Calculated properties

Compound  Symmetry  Case  Theory  Remark  Result  experimental value
In₂AlN₃  #164  -  r²SCAN  -  volume 11.2 Å³/atom  -
B20 CoSi  P213  -1% biaxial strain in the (001) plane  GFN1-xTB (tight binding)  without LO-TO splitting  highest zone-center phonon 429 cm-1  unstrained CoSi (B20 cubic, P213): highest zone-centre phonon = 423.4 cm⁻¹ (single crystal, 40 K, inelastic neutron scattering)
Hf4SnGeSi2O16  P-4m2  +1.6% uniaxial strain along [001]  MACE-MPA-0 (machine-learned potential)  -  volume 11.9 Å³/atom  -
GaIn₅N₆  #25  -  r²SCAN  -  volume 14.8 Å³/atom  -
TaNbW2As8  Cm  -  PET-MAD-S 1.6 (machine-learned potential)  -  formation energy -0.33 eV/atom  -
Sc6NiTe2  P-62m  -  SCAN  doubtful: it includes the strain energy of another functional's geometry  formation energy -0.75 eV/atom  -
ZnCd₂Te₃  #44  -  GGA-PBEsol  -  lattice constant a 4.478 Å; lattice constant b 13.46 Å; lattice constant c 6.367 Å; density 5.823 g/cm³; mean distance to the nearest neighbour 2.691 Å  -
NaLaO2  R-3m  -  PBE+D3  -  calculated band gap 4.03 eV  -
Sr2HfTiO6  P4/mmm  +4.5% biaxial strain in the (110) plane, other dimensions held  GGA-PBEsol  -  mean distance to the nearest neighbour 2.191 Å; shortest distance from Sr to its first shell of neighbours 2.884 Å; longest distance from Sr to its first shell of neighbours 2.959 Å  -
MgGeN2  P3m1  -  LAK  -  electron effective mass 0.17 m_e  -
WC-type MoP  -  external pressure of 10 GPa  rSCAN  -  calculated band gap 0.00 eV  MoP (P-6m2) at ambient pressure: band gap = 0 eV (a metal, no gap)
B₃NP₂  #44  +1% (100) biaxial strain  GGA-PBEsol  -  longest distance from N to its first shell of neighbours 1.730 Å; strain normal to the (100) plane -0.254 %  -
Ga₂AlAs₂Bi  #119  constrained to the Ga₂AlAs₂Sb lattice  GGA-PBE  -  bulk modulus 61 GPa  -
ordered W₀.₅Mo₀.₅S₂  -  isolated sheet, biaxial strain ε∥ = +4%  optB88-vdW  -  energy relative to the unstrained cell 46.28 meV/atom; mean in-plane stress, positive in tension 5.771 N/m  -
PbAg2O2  I41/amd  -  MACE-MPA-0 (machine-learned potential)  without LO-TO splitting  highest zone-center phonon 523 cm-1  -
NiAs-type CuSn  -  +0.5% axial strain in the [0001] direction  r²SCAN  -  mean transverse strain -0.113 %  -
2H AlCu₃ martensite  -  +0.5% (010) biaxial strain  DFT-LDA  -  density of states within about 0.2 eV of the Fermi level 0.333 states/eV per atom  -
MgCaTe₂Se₈  #82  external pressure of 8 GPa  GGA-PBEsol  -  change in volume -11.06 %  -
Ni₃Pd₃FeMn  #115  +1% (001) biaxial strain  GGA-PBEsol  -  volume 12.6 Å³/atom  -
FeGeSi  #46  -  GGA-PBE  -  density of states within about 0.2 eV of the Fermi level 0.444 states/eV per atom; spin polarisation near the Fermi level -25.34 %; largest spin moment on one atom 1.128 μB  -
AgIrW₂  #25  external pressure of 12 GPa  GGA-PBEsol  -  calculated band gap 0.00 eV  -
rhombohedral Sb  R-3m  -  WC  without LO-TO splitting  highest zone-center phonon 136 cm-1  highest zone-centre phonon = 149.8 cm⁻¹ (A7 (Sb-I), 300 K, Raman spectroscopy)
ordered Cs₀.₅Rb₁.₅Se₃  #8  -3% (001) biaxial strain  GGA-PBEsol  -  electron effective mass 0.48 m_e  -
Ti₂YLuO₆  #123  constrained to the LuYAl₂O₆ lattice  PW91  -  calculated band gap 0.00 eV  -